vdW-DF-cx gives Pb4V2O4(Se2O5)(SeO3)4 (Fdd2) a formation energy per atom of -1.31 eV per atom.
HISS predicts that orthorhombic Rb2CuVS4 (Fddd, #70) (using the r2SCAN-rVV10 relaxed structure) has a calculated minimum direct band gap of 2.92 eV.
an optimally tuned hybrid with spin-orbit coupling gives chalcopyrite AgAlSe2 (single point on the r2SCAN geometry) a calculated minimum direct band gap of 2.89 eV. In the lab, it shows a band gap of 2.7 eV (powder, diffuse reflectance).
HSE06+D3 predicts that jadarite (NaLiHSiB3O8) has a shear modulus (isotropic average) of 39.0 GPa, a tensile modulus (isotropic) of 95.4 GPa, an aggregate Poisson's ratio of 0.223, a C11 of 127 GPa, a C12 of 27.5 GPa and a C13 of 7.4 GPa.
PBE predicts that Ba3NiTa2O9 (P-3m1) has a lattice parameter along the a axis of 5.797 angstrom and a unit-cell parameter c of 7.134 angstrom. In experiments on it, a = 5.755, c = 7.075 Å (1:2 ordered hexagonal perovskite).
r2SCAN+D3 gives FeTe2O5Br (P21/c) a calculated minimum direct band gap of 1.71 eV.
AM05 gives trigonal Te (P3_121, #152) a volume of 32.5 Å³ per atom. In the lab, it shows a volume of 33.94 Å³/atom (diffraction).
revTPSS predicts that cubic KMnF3 has a calculated energy gap of 2.57 eV.
rev-vdW-DF2 predicts that rocksalt KCl (Fm-3m, #225) has a zone-center TO phonon frequency of 147 cm⁻¹. As measured, it has a zone-centre TO phonon of 141 cm⁻¹.
PET-OMat, harmonic, on a structure that the potential relaxed and DFT didn't gives zircon-type LuVO4 (I4_1/amd, #141) (remark: without LO-TO splitting) a maximum zone-center phonon frequency (no LO-TO splitting) of 879 cm⁻¹. When it is measured, the highest zone-centre phonon is 900 cm⁻¹ (single crystal, polarized micro-Raman spectroscopy).
r2SCAN+D3 gives CdCl2-type NiCl2 a volume of 19.7 Å³ per atom. Measurements on it find a volume of 20.31 Å³/atom (diffraction).
PET-OMat (a learned potential that was trained on PBE), at its own relaxed structure and not DFT's gives B1 KH a formation energy per atom of -0.20 eV per atom. When it is measured, the formation enthalpy is -57.7 kJ/mol (powder, tabulated standard enthalpy of formation).
AM05 predicts that Heusler Ni2HfSn has a volume of 14.8 Å³ per atom. Experiment gives it a volume of 15.19 Å³/atom (diffraction).
vdW-DF2 predicts that rhombohedral CsGeBr3 (R3m, #160) has a volume of 39.2 Å³ per atom.
HSEsol predicts that MnGeP2 chalcopyrite has a lattice parameter along the a axis of 5.591 angstrom and a unit-cell parameter c of 10.521 angstrom.
optB86b-vdW gives trigonal Ni31Si12 (P321, #150) a lattice parameter along the a axis of 6.638 angstrom and a unit-cell parameter c of 12.220 angstrom. As measured, it has a = 6.667, c = 12.277 Å (γ, Ni31Si12 type).
PBE+D3 gives rhombohedral BiSbTeSe2 (R3m, #160) (remark: of the electrons alone, at long wavelengths) an optical index n of 5.59 and a refractive index anisotropy (Δn) of 0.889.
HSEsol gives cubic CuV2S4 (Fd-3m, #227) a magnetization M of 0.44 Bohr magnetons per atom.
optB88-vdW predicts that orthorhombic Mg2Cu (Fddd, #70) has a formation energy per atom of -0.14 eV per atom. In the lab, it shows a formation enthalpy of -29 kJ/mol, or -0.099 eV per atom (by calorimetry).
r2SCAN-L predicts that cubic USi3 (Pm-3m, #221) has a lattice parameter along the a axis of 4.028 angstrom. As measured, it has a = 4.035 Å (Cu3Au type).
PBE gives Ti3GeC2 (P63/mmc) a shear modulus (isotropic average) of 129 GPa, a tensile modulus (isotropic) of 310 GPa, an aggregate Poisson's ratio of 0.205, a C11 of 354 GPa, a C12 of 92.1 GPa and a C13 of 91.0 GPa. When it is measured, the shear modulus is 142 GPa, the Young's modulus is 323 GPa (ceramic) and the Poisson's ratio is 0.19 (300 K, ultrasonic pulse echo).
B3LYP predicts that beta-LiGaO2 has a calculated energy gap of 5.32 eV. Experimentally, it has a band gap of 5.6 eV (orthorhombic).
PBE+D3 predicts that 3R-AgGaO2 has a shear modulus (isotropic average) of 46.4 GPa, a tensile modulus (isotropic) of 126 GPa, an aggregate Poisson's ratio of 0.356, a C11 of 235 GPa, a C12 of 83.8 GPa and a C13 of 73.8 GPa.
r2SCAN+D3 predicts that monoclinic Pb2Nb2O3(SeO3)4 (C2/c, #15) has a volume of 15.4 Å³ per atom. In experiments on Pb2Nb2O3(SeO3)4 (C2/c), the volume is 15.45 Å³/atom (293 K, diffraction).